Simulation summary

With DFT-r2SCAN, we obtain for Pd2WO4 (space group C2/c) a volume of 12.6 Å³/atom.

With r2SCAN+rVV10, we obtain for β-gallium oxyhydroxide (space group Pmn2₁, orthorhombic) a volume of 7.8 Å³/atom. When GaO(OH) (Pnma) is measured, the volume is 8.19 Å³/atom (diffraction).

With r2SCAN+rVV10, we obtain for LuHfPO2 (space group P3m1) a volume of 14.6 Å³/atom.

With DFT-r2SCAN, we obtain for Zr₂MoC₃ (space group P3̄m1, trigonal) a volume of 12.0 Å³/atom.

With HSE06+D3, we obtain for dry ice (carbon dioxide) a volume of 15.1 Å³/atom. As measured, it has a volume of 14.82 Å³/atom (150 K, diffraction).

Calculations on YBiTe₃ (space group R3̄m, rhombohedral) with r2SCAN+rVV10 yield a volume of 35.0 Å³/atom.

With DFT-HSE06, we obtain for Cs₄B₆Bi₃Sb₈ (space group F23, cubic) a volume of 37.0 Å³/atom.

With r2SCAN+rVV10, we obtain for Hf₃OS₅ (space group P2₁/m, monoclinic) a volume of 20.8 Å³/atom.

With r2SCAN+rVV10, we obtain for ZnIn (space group P6₃/mmc, hexagonal) a volume of 20.7 Å³/atom.

With r2SCAN+U, we obtain for LiNi3O4 (space group Pm-3m) a volume of 8.6 Å³/atom.

Calculations on Ba2BiAlO6 (space group Fm-3m) with DFT-r2SCAN yield a volume of 13.4 Å³/atom.

Calculations on HgZnTe₂ (space group R3m, rhombohedral) with DFT-HSE06 yield a volume of 32.1 Å³/atom.

Calculations on Ba₄Tc₆O₁₉ (space group I23, cubic) with DFT-r2SCAN yield a volume of 14.2 Å³/atom.

With DFT-r2SCAN, we obtain for Rb2KBi3O9 (space group P4/mmm) a volume of 15.1 Å³/atom.

With DFT-r2SCAN, we obtain for MgGe₂O₅ (space group Pnma, orthorhombic) a volume of 11.9 Å³/atom.

With DFT-r2SCAN, we obtain for Ta2Se (space group C2/m) a volume of 19.3 Å³/atom. Experimentally, Ta2Se (P4/nmm) has a volume of 18.67 Å³/atom (diffraction).

Calculations on ZnAu₂SiTe₄ (space group I4̄2m, tetragonal) with DFT-r2SCAN yield a volume of 29.4 Å³/atom.

Calculations on Zr₄Zn (space group I4/mmm, tetragonal) with DFT-r2SCAN yield a volume of 21.5 Å³/atom.

With HSEsol, we obtain for NbRhGe (space group F4̄3m, cubic) a volume of 16.9 Å³/atom.

Calculations on Ca₇Rh (space group R3̄m, rhombohedral) (treated as non-magnetic) with DFT-r2SCAN yield a volume of 38.7 Å³/atom.

With DFT-r2SCAN, we obtain for Hf₂CdC (space group P6₃/mmc, hexagonal) a volume of 17.5 Å³/atom.

With r2SCAN+rVV10, we obtain for NiPt3Ge4Te4 (space group R3) a volume of 20.0 Å³/atom.

Calculations on NaBi₃ (space group P4/mmm, tetragonal) with r2SCAN+rVV10 yield a volume of 30.9 Å³/atom.

With HSEsol, we obtain for CsCuZnTiSe₄ (space group Ama2, orthorhombic) a volume of 27.7 Å³/atom.